Computed values

According to OFR2, L12 Pd₃Ti (+3% uniaxial deformation along [111]) has an atomic volume of 14.8 Å^3/atom. When unstrained Pd3Ti (Pm-3m) is measured, the volume is 13.94 Å³/atom (diffraction).

According to PET-OMAD-S (machine-learned potential), Cd₃CaF₈ (Pm3̄m) has an atomic volume of 13.1 Å^3/atom.

At the DFT (PBEsol) level, InBN₂ (P4̄m2) (at a pressure of 1.5 GPa) (remark: without LO-TO splitting) shows a highest optical phonon frequency at Γ of 886 cm⁻¹.

At the PET-OMat-S (machine-learned potential) level, Nb4B2SnS (P-6m2) shows a ΔEf of -0.65 eV per atom.